compound	symmetry	case	functional	remark	mean atomic volume [Å³ per atom]	expt.
CuIn2Sn2	C2/c	[010] axis strained uniaxially by -1.5%	MACE-MPA-0 (machine-learned potential)	-	24.0	-
AlInGa2O6	P-3m1	-0.5% (0001) biaxial strain	PET-MAD-S 1.6 (machine-learned potential)	-	10.6	-
YAlO3	Pnma	-	GGA-PBE	-	10.5	YAlO3 (P63/mmc): volume 12.34 Å³/atom (diffraction)
Pb2ZrTiO6 (PZT 50/50)	Pmm2	-	GGA-PBEsol	-	13.6	-
IrPtGe2	Pmn21	-1.6% (001) biaxial strain	r2SCAN meta-GGA	-	15.7	-
tetragonal barium titanate	P4mm	[001] axis strained uniaxially by +1.6%	rigid-ion Morse (force field)	doubtful	12.9	unstrained BaTiO3 (P4mm): volume 12.86 Å³/atom (diffraction)
Ba4Sc2Fe2O9	Fmmm	-	PBE+U	-	16.8	-
NbNi	P-6m2	-	GGA-PBEsol	-	14.1	-
ScBAs2	P3m1	-	r2SCAN meta-GGA	-	18.3	-
GaBC	P-6m2	-	GGA-PBE	-	10.9	-
rock salt titanium nitride	-	[001] axis strained uniaxially by +2%	DFT-LDA	-	9.2	unstrained TiN (Fm-3m): volume 9.51 Å³/atom (diffraction)
Ni3Au2Cd3	Pmmm	-0.8% (001) biaxial strain	r2SCAN meta-GGA	-	15.4	-
SiGe	Cm	-1% (010) biaxial strain	GGA-PBEsol	-	21.1	-
ScTaO4	P-4m2	at 3 GPa	DFT-LDA	-	10.0	-
In2ClBr	R-3m	-	PET-OMat-S (machine-learned potential)	-	35.6	-
orthorhombic manganese phosphide	-	[010] axis strained uniaxially by +3%	GGA-PBE	-	12.1	unstrained MnP (Pnma): volume 12.34 Å³/atom (diffraction)
SnGe2S3	Immm	-	PET-MAD-S 1.6 (machine-learned potential)	-	21.6	-
bcc vanadium	-	+1.5% (110) biaxial strain	r2SCAN meta-GGA	-	13.4	unstrained V (Im-3m): volume 13.88 Å³/atom (diffraction)
Y4MgZnSe8	F-43m	-	GGA-PBE	-	27.9	-
NaAuBr2	R-3m	at a pressure of 2 GPa	WC	-	23.3	-
TiWSi4	Amm2	-	PET-OMat-S (machine-learned potential)	-	14.2	-
Lu2CoZrO6	Fm-3m	-	GGA-PBE	doubtful	12.0	-
Mg3S2Se	Immm	-	GGA-PBEsol	-	18.3	-
β-hafnium nitride chloride	-	-	MACE-MPA-0+D3(BJ) (machine-learned potential)	-	16.9	-